Calculated properties

[r2SCAN+D3] orthorhombic nickel orthovanadate [Cmce]: calculated least direct gap = 2.10 eV; vs measured: band gap 2.29 eV (Kagome staircase, single crystal, 300 K, optical absorption)
[CAM-B3LYP] cotunnite-type stannous chloride [Pnma], geometry: r2SCAN-rVV10: calculated least direct gap = 6.97 eV; vs measured: band gap 3.9 eV (300 K, diffuse reflectance)
[PBE0] zinc-blende CuCl [F-43m]: calculated least direct gap = 3.07 eV; vs measured: band gap 3.35 eV (298 K, direct)
[PBE0] K2S [Fm-3m], on the r2SCAN+rVV10 structure: calculated least direct gap = 4.27 eV
[HSEsol] K3Ta2AsS11 [Cc]: calculated least direct gap = 2.81 eV; vs measured: optical gap 2.21 eV (powder, electronic absorption spectroscopy)
[PBE0] orthorhombic rubidium tetrachlorocuprate [Cmce]: calculated least direct gap = 3.98 eV
[revTPSS] rhombohedral sodium metaborate [R-3c]: calculated least direct gap = 4.35 eV
[CAM-B3LYP] hexagonal zinc sulfide, using the r²SCAN-relaxed structure: calculated least direct gap = 6.15 eV; vs measured: band gap 3.91 eV (2H, 2 K, gap at Gamma)
[CAM-B3LYP] Rb3Ta2AsS11 [Cc], on the r2SCAN+rVV10 structure: calculated least direct gap = 5.70 eV; vs measured: optical gap 2.21 eV (powder, electronic absorption spectroscopy)
[HSE06, corrected for spin-orbit coupling] half-Heusler YNiSb: calculated least direct gap = 1.32 eV
[r2SCAN0] orthorhombic strontium azide [Fddd]: calculated least direct gap = 6.08 eV
[B3LYP] Ba3Zr2S7 [P42/mnm]: calculated least direct gap = 2.20 eV; vs measured: band gap 1.28 eV (single crystal, 295 K, photoluminescence peak)
[r2SCAN+D3] black orthorhombic cesium lead iodide: calculated least direct gap = 2.09 eV
[PBE0] trirutile-type nickel tantalate: calculated least direct gap = 5.28 eV
[LC-ωPBE] orthorhombic Cs4 Ge1 P4 Se12 [Pca21], geometry: r2SCAN-rVV10: calculated least direct gap = 6.83 eV
[PBE] orthorhombic nickel sulfate [Cmcm]: calculated least direct gap = 1.41 eV
[HSE06] B1 lutetium nitride: calculated least direct gap = 1.63 eV; vs measured: smallest direct gap 1.55 eV (optical absorption edge)
[QSGW with the vertex] olivine-type cadmium orthogermanate, using the r²SCAN-relaxed structure: calculated least direct gap = 4.44 eV
[HSEsol] orthorhombic BaI2 [Pnma]: calculated least direct gap = 4.15 eV
[revTPSS] wolframite indium niobate: calculated least direct gap = 3.47 eV
[B3LYP] CdI2-type magnesium iodide (remark: it relaxed far from the starting structure): calculated least direct gap = 5.23 eV
[an optimally tuned hybrid with spin-orbit coupling] monazite-type lanthanum vanadate, using the r²SCAN-relaxed structure: calculated least direct gap = 5.81 eV
[r2SCANh] orthorhombic Ag2 O2 Pd1 [Immm]: calculated least direct gap = 1.96 eV
[r2SCAN+D4] marcasite-type OsAs2: calculated least direct gap = 1.08 eV